## La3BiO in Pm-3m, (111) surface
r2SCAN+rVV10 results
vacuum work function: 3.2 eV

## Al₂₅Cu₆Co₂₁Ge₂ in Pmmm, no. 47, V(Co)⁰ center
r2SCAN results
change in net magnetic moment per vacancy: -1.08 Bohr magnetons

## NbTlK₂CsO₃F₃ in I4mm, no. 107
r2SCAN+rVV10 results
net magnetization: 0.0 μB/atom

## Nb₃YO₆ in P6₃22, no. 182
r2SCAN results
G: 108 GPa
Young modulus: 268 GPa

## VLi₂S₂ in P3̄m1, no. 164
HSE06 results
calculated band gap: 3.6 eV

## Ti₁₆Lu₁₅PbO₅₆ in R3̄m, no. 166
r2SCAN results
ΔEf: -3.5 eV atom⁻¹

## CrH₃F₆ (011̄2) surface in R3̄, no. 148
r2SCAN+U+rVV10 results
surface energy σ: 0.5 J m-2

## AlTi in Pmma, no. 51
r2SCAN results
atomic volume: 16 Å³ per atom

## TlBiS2 in R-3m
r2SCAN results
ΔEf: -0.5 eV atom⁻¹

## B₂O₃ in P6̄, no. 174
r2SCANh results
atomic volume: 14 Å³ per atom
lab value: B2O3 (P3121): volume 9.05 Å³/atom (diffraction)

## Pd₂CsAs₂ (100) surface in Pnma, no. 62
r2SCAN results
vacuum work function: 1.4 eV

## MoO₂ in I4/m, no. 87
r2SCAN results
B0: 147 GPa